| Compound | Symmetry | System | experimental value | Functional | Remark | Result |
|---|---|---|---|---|---|---|
| GeSSe | P3m1 | - | - | PBE+D3(BJ) | - | volume per atom 20.8 Å^3/atom |
| HfTe₂I₂ | - | 2D form | - | LDA | doubtful: it includes the strain energy of another functional's geometry | E_f -0.80 eV/atom |
| Ge₃Si₇ | R3m | -0.8% (010) biaxial strain | - | PBEsol | - | lattice constant c 47.31 angstrom; density 3.331 g/cm3; mean distance to the closest neighbouring atom 2.360 angstrom; distance from silicon to the closest atom in its first coordination shell 2.338 angstrom; longest center-to-vertex distance in the Si coordination polyhedron 2.397 angstrom; strain component in the direction normal to (010) 0.428 % |
| TiCrC | P3m1 | - | - | SevenNet-0 (machine-learned potential) | - | volume per atom 11.5 Å^3/atom |
| silicon(IV) oxide (SiO₂) | P6₂22 | -2% (10-10) biaxial strain | - | MACE-MPA-0 (machine-learned potential) | - | elastic strain energy 7.535 meV/atom; average in-plane normal stress (+ tensile, − compressive) -4.320 GPa |
| caustic soda (NaOH) | Pbcm | - | NaOH (crystalline II): formation enthalpy -101.99 kcal/mol (298 K) | r2SCAN | doubtful: it includes the strain energy of another functional's geometry | E_f -1.46 eV/atom |
| Zn₂Sn₃O₈ | P6₃mc | -2% (0001) biaxial strain | - | PBEsol | doubtful | hole eff. mass (directional harmonic avg.) 2.696 m_0 |
| HgZnS₂ | P3m1 | +2% (11-20) biaxial strain | - | PBEsol | - | lattice parameter along the a axis 3.988 angstrom; lattice constant c 6.710 angstrom; density 6.055 g/cm3; mean distance to the closest neighbouring atom 2.395 angstrom; distance from zinc to the closest atom in its first coordination shell 2.332 angstrom; longest center-to-vertex distance in the Zn coordination polyhedron 2.414 angstrom |
| GeBi₂Te₄ | - | 2D form | - | PBE | - | lattice parameter along the a axis 4.346 angstrom; mean distance to the closest neighbouring atom 3.040 angstrom; geometric thickness (center to center of the outermost atoms) 11.33 angstrom |
| O'3-sodium nickel dioxide | - | -3.6% (001) biaxial strain | unstrained NaNiO2 (monoclinic Jahn-Teller distorted layered structure, C2/m): ordered moment 1 μB (powder, for Ni, neutron diffraction) | LDA | - | density of states N(E) averaged over approximately EF ± 0.2 eV 0.320 states/eV per atom; mean Fermi velocity ⟨vF⟩ 1.435 10⁵ m/s; spin polarization around the Fermi energy 81.26 %; largest local spin magnetic moment μ_spin 0.693 μB |
| cobaltous carbonate (CoCO₃) | R-3c | - | a = 4.68 Å (cobaltocalcite) | PBE+U | - | lattice parameter along the a axis 4.706 angstrom; lattice constant c 15.07 angstrom |
| FePtPdNi | Pmmm | +1.5% (010) biaxial strain | - | WC | - | density of states N(E) averaged over approximately EF ± 0.2 eV 0.877 states/eV per atom; mean Fermi velocity ⟨vF⟩ 3.230 10⁵ m/s; spin polarization around the Fermi energy -54.91 %; largest local spin magnetic moment μ_spin 3.087 μB; elastic strain energy 4.665 meV/atom; average in-plane normal stress (+ tensile, − compressive) 3.728 GPa |
| Sb2STe2 | R3m | +0.5% biaxial strain in the (0001) plane | - | PBE+D3(BJ) | - | strain component in the direction normal to (0001) -0.560 % |
| NbSiC2 | P3m1 | -1.2% uniaxial strain along [0001] | - | PBEsol | - | volume per atom 12.0 Å^3/atom |
| zinc telluride (ZnTe) | - | +2.4% (001) biaxial strain | unstrained ZnTe (F-43m): highest zone-centre phonon 176.8 cm⁻¹ (inelastic neutron scattering at room temperature) | r2SCAN | without LO-TO splitting | ω_max(Γ) 169 cm-1 |
| Mn3InC | Pm-3m | spins ferromagnetic | - | r2SCAN | - | density of states N(E) averaged over approximately EF ± 0.4 eV 0.608 states/eV per atom; spin polarization around the Fermi energy -23.59 %; largest local spin magnetic moment μ_spin 2.617 μB |
| Ga₂AlPAs₂ | I-4m2 | - | - | optB88-vdW | - | second-order elastic constant C13 46.11 GPa; second-order elastic constant C33 106.2 GPa; second-order elastic constant C44 55.07 GPa; Poisson's ratio from the Hill-averaged bulk and shear moduli 0.231; Vickers hardness predicted by an empirical model 6.559 GPa; longitudinal wave speed cL in a polycrystal 5.436 km s⁻¹ |
| cubic elpasolite Cs₂NaGdF₆ | - | - | a = 9.125 Å (single crystal, 293 K, single-crystal X-ray diffraction) | PBE+U | - | lattice parameter along the a axis 9.267 angstrom |
| Zr₂Fe₃Ge | P6₃/mmc | moments aligned ferromagnetically | Zr2Fe3Ge (MgZn2 type, P63/mmc): a = 5.02, c = 8.169 Å | PBE | - | lattice parameter along the a axis 5.013 angstrom; lattice constant c 8.177 angstrom; density 7.888 g/cm3; mean distance to the closest neighbouring atom 2.602 angstrom |
| MnCo₆ | Cmcm | - | - | PBEsol | doubtful | density 9.157 g/cm3; mean distance to the closest neighbouring atom 2.257 angstrom; lattice parameter along the a axis 6.729 angstrom; b 5.653 angstrom; lattice constant c 7.791 angstrom; mean bond length between the Mn site and its 10 nearest neighbours 2.297 angstrom |
| NbW₂S₆ | - | 2D form, isotropic in-plane strain of -1% | - | r2SCAN+rVV10 | - | electron work function 5.93 eV |
| Zn₂SeTe | P-4m2 | - | - | PBE | - | second-order elastic constant C33 71.18 GPa; second-order elastic constant C44 32.25 GPa; Poisson's ratio from the Hill-averaged bulk and shear moduli 0.294; longitudinal wave speed cL in a polycrystal 3.976 km s⁻¹; polycrystalline shear wave velocity 2.148 km s⁻¹; θD^el 239.6 K |
| LaLuCO | R3m | +3% uniaxial strain parallel to [0001] | - | PBEsol | without LO-TO splitting | ω_max(Γ) 545 cm-1 |
| Nb₄CN₃ | Cmmm | - | - | r2SCAN | - | density of states N(E) averaged over approximately EF ± 0.2 eV 0.389 states/eV per atom |
| Ge3N4 | P31c | - | Ge3N4 (Fd-3m): highest zone-centre phonon 856 cm⁻¹ (powder, Raman spectroscopy) | PBEsol | without LO-TO splitting | ω_max(Γ) 876 cm-1 |
| beryllium selenate (BeSeO₄) | I-4 | - | - | PBEsol | doubtful | hole eff. mass (directional harmonic avg.) 2.741 m_0 |
| CuAlBi₂P₂ | C2 | - | - | PBEsol | - | E_f 0.05 eV/atom |
| TaWAs₂ | Pmm2 | -1.2% (100) biaxial strain | - | r2SCAN | - | density of states N(E) averaged over approximately EF ± 0.2 eV 0.378 states/eV per atom; mean Fermi velocity ⟨vF⟩ 4.376 10⁵ m/s; elastic strain energy 5.983 meV/atom; average in-plane normal stress (+ tensile, − compressive) -4.913 GPa |
| Ni₂CuAg | Amm2 | - | - | PET-OMat-S (machine-learned potential) | - | volume per atom 12.7 Å^3/atom |
| LiMg₂Hg | Fm-3m | lattice parameters set to LiMg₂Tl values | - | r2SCAN | - | mean distance to the closest neighbouring atom 2.982 angstrom; mean bond length between the Hg site and its 8 nearest neighbours 2.982 angstrom |
| CoPtSi₂ | Pm | - | - | PET-OMat-S (machine-learned potential) | - | min. optical phonon freq. at Γ (imag. as negative) 69.73 cm-1 |
| Pt4Na7Sb | R3 | - | - | PBEsol | - | computed band gap 0.00 eV |